First-principles data

hexagonal RuZrSi [P-62m], under 3 GPa pressure / DFT (PBEsol) / lattice constant a 6.614 Å / lattice constant c 3.645 Å / density 7.948 g/cm³ / mean distance to the nearest neighbour 2.549 Å / shortest distance from Zr to its first shell of neighbours 2.699 Å / longest distance from Zr to its first shell of neighbours 3.004 Å; vs experiment: RuZrSi (P-62m) at ambient pressure: a = 6.684, c = 3.672 Å
cubic BiCuK2Cl6 [Fm-3m] / DFT (PBEsol) / energy of formation -1.30 eV/atom
Y2AgGa [P4/mmm], at 6 GPa / DFT (PBEsol) / lattice constant a 3.402 Å / lattice constant c 7.234 Å / density 7.049 g/cm³ / mean distance to the nearest neighbour 3.000 Å
rhombohedral CdMg4Te5 [R3m] / DFT (PBE) / hole mass (harmonic mean over directions) 0.384 m_e
ScBi2AlO6 [R3] / DFT-LDA / theoretical smallest direct gap 1.801 eV
rhombohedral RuNi3 [R-3m] / r2SCAN meta-GGA / density of states within about 0.2 eV of the Fermi level 1.411 states/eV per atom / mean Fermi velocity 2.909 10⁵ m/s / spin polarisation near the Fermi level -32.78 % / largest spin moment on one atom 0.850 μB
tetragonal Pb5S2Te3 [I4/mmm] / DFT (PBEsol) / lattice constant a 4.436 Å / lattice constant c 31.03 Å / density 8.067 g/cm³ / mean distance to the nearest neighbour 2.998 Å
rhombohedral GaLaO3 [R-3c], with the lattice vectors of GdGaO3 / r2SCAN meta-GGA / theoretical band gap 4.92 eV; vs experiment: unstrained GaLaO3 (orthorhombic perovskite, Pnma): band gap 4.4 eV
cubic LaB6 [Pm-3m] / WC / volume 10.1 Å³/atom; vs experiment: volume 10.26 Å³/atom (diffraction)
cubic Au [Im-3m] / DFT-LDA / mean Fermi velocity 14.02 10⁵ m/s
GeSi7 [Pmm2], at 3 GPa / rSCAN / volume 19.8 Å³/atom
monoclinic AsAl2BN4 [Pm] / DFT (PBEsol) / hole mass (harmonic mean over directions) 1.140 m_e